Q: What does r2SCAN meta-GGA give for the (001) surface plane of BeTiN<sub>2</sub> in Pna2<sub>1</sub> (remark: may be polar)?
A: The surface energy per unit area is 2.0 J m-2.

Task: estimate the r²SCAN+rVV10 result for YFe<sub>2</sub> in P-3m1.
Answer: net magnetization 1.5 μB per atom
Measurements on YFe2 (Fd-3m) find a saturation moment per atom of 0.9667 μB (4.2 K, saturation magnetization).

Q: What does r²SCAN+rVV10 give for Gd<sub>2</sub>IrTe in P2<sub>1</sub>/m (remark: with spin-orbit coupling)?
A: The energy above the lowest-energy combination of other phases is 32 meV atom⁻¹.

Q: What does r²SCAN+rVV10 give for the (001) surface of NaMgSb in P4/nmm?
A: The surface energy per unit area is 0.3 J m-2.

Q: What does r2SCAN meta-GGA give for the (101) surface plane of BeGaSiN<sub>3</sub> in C222?
A: The ionisation energy is 6.1 eV.

Q: What does r2SCAN meta-GGA give for Os<sub>2</sub>Ir<sub>5</sub>Al<sub>8</sub> in Cmmm?
A: The formation energy is -0.9 eV/atom.

Q: What does r²SCAN+U give for Ba<sub>4</sub>AgMo<sub>5</sub>O<sub>20</sub> in P-1?
A: The net magnetization is 0.0 μB per atom.

Q: What does r2SCAN meta-GGA give for Na<sub>6</sub>Ba<sub>3</sub>Zr<sub>26</sub>N<sub>39</sub> in P3?
A: The formation energy is -1.6 eV/atom.